DFT results

As2Se3 in C2/m
functional: MACE-MPA-0+D3(BJ) (machine-learned potential)
remark: without LO-TO splitting
highest zone-center phonon frequency: 241 cm⁻¹

Cu₂In₄BiSbTe₄ in C222
functional: r2SCAN meta-GGA
remark: without LO-TO splitting
highest zone-center phonon frequency: 177 cm⁻¹

Ca₂Sn₃O₈ in C2/m, uniaxial strain ∥ [010]: -1%
functional: DFT (PBEsol)
remark: without LO-TO splitting
highest zone-center phonon frequency: 612 cm⁻¹

ordered LiIn₀.₅Al₀.₅SSe in C2
functional: r2SCAN meta-GGA
remark: without LO-TO splitting
highest zone-center phonon frequency: 427 cm⁻¹

Ca₄Ga₂Al in R-3m
functional: DFT (PBEsol)
remark: without LO-TO splitting
highest zone-center phonon frequency: 236 cm⁻¹

Mo2IrSi3 in P4/mmm
functional: HSE06 hybrid DFT
remark: without LO-TO splitting
highest zone-center phonon frequency: 382 cm⁻¹

Ge₂S₃ in R-3, uniaxial strain ∥ [0001]: +2%
functional: r2SCAN+rVV10
remark: without LO-TO splitting
highest zone-center phonon frequency: 317 cm⁻¹

ordered GaP₀.₂₅As₀.₂₅Sb₀.₅ in I-4
functional: DFT (PBEsol)
remark: without LO-TO splitting
highest zone-center phonon frequency: 340 cm⁻¹

YAl2InO6 in R-3
functional: SevenNet-l3i5 (machine-learned potential)
remark: without LO-TO splitting
highest zone-center phonon frequency: 638 cm⁻¹

ordered Ga₀.₈Al₀.₂P₀.₄As₀.₆ in R3m, -1.5% biaxial strain parallel to (0001)
functional: HSE06 hybrid DFT
remark: without LO-TO splitting
highest zone-center phonon frequency: 436 cm⁻¹

Cu₂ZnGeTe₄ in I-4, +1% biaxial strain parallel to (110)
functional: DFT (PBEsol)
remark: without LO-TO splitting
highest zone-center phonon frequency: 209 cm⁻¹

TaWSe₂Te₂ in P3m1, +0.5% biaxial strain parallel to (0001)
functional: r2SCAN+rVV10
remark: without LO-TO splitting
highest zone-center phonon frequency: 271 cm⁻¹

ScTiMn4 in F-43m, -3% biaxial strain in the (111) plane, other dimensions held
functional: PET-OMat-S (machine-learned potential)
remark: without LO-TO splitting
highest zone-center phonon frequency: 401 cm⁻¹

Ba₂MgIn₃ in Cm, at 0.5 GPa
functional: DFT (PBEsol)
remark: without LO-TO splitting
highest zone-center phonon frequency: 220 cm⁻¹

ZrFeRhGa in F-43m, +1.5% biaxial strain in the (001) plane
functional: r2SCAN meta-GGA
remark: without LO-TO splitting
highest zone-center phonon frequency: 235 cm⁻¹

B20 RhSi in P213
functional: PET-OMAD-S (machine-learned potential)
remark: without LO-TO splitting
highest zone-center phonon frequency: 354 cm⁻¹

InAl₂NAs₂ in P3m1
functional: DFT (PBEsol)
remark: without LO-TO splitting
highest zone-center phonon frequency: 668 cm⁻¹

BeCdGe₂As₄ in I-4, uniaxial strain ∥ [001]: -2%
functional: r2SCAN meta-GGA
remark: without LO-TO splitting
highest zone-center phonon frequency: 470 cm⁻¹

MgBeGe2P4 in I-4, -2% biaxial strain in the (110) plane
functional: r2SCAN meta-GGA
remark: without LO-TO splitting
highest zone-center phonon frequency: 542 cm⁻¹

wurtzite indium antimonide in P6₃mc
functional: r2SCAN meta-GGA
remark: without LO-TO splitting
highest zone-center phonon frequency: 175 cm⁻¹
measured: InSb (F-43m): highest zone-centre phonon 179.5 cm⁻¹ (300 K, THz-TDS and far-FTIR reflectivity)

RbNaTeCl₆ in P312, uniaxial strain ∥ [1-100]: -1.2%
functional: DFT (PBEsol)
remark: without LO-TO splitting
highest zone-center phonon frequency: 276 cm⁻¹

ordered Ti₄FeZn₀.₅Cd₀.₅ in I4/mmm
functional: PET-OMat-S (machine-learned potential)
remark: without LO-TO splitting
highest zone-center phonon frequency: 330 cm⁻¹

ordered BaSe₀.₂₅S₀.₅Te₀.₂₅ in Pmmm
functional: optB88-vdW
remark: without LO-TO splitting
highest zone-center phonon frequency: 197 cm⁻¹

In₂Ga₃As₄Bi in I-4m2
functional: DFT (PBEsol)
remark: without LO-TO splitting
highest zone-center phonon frequency: 246 cm⁻¹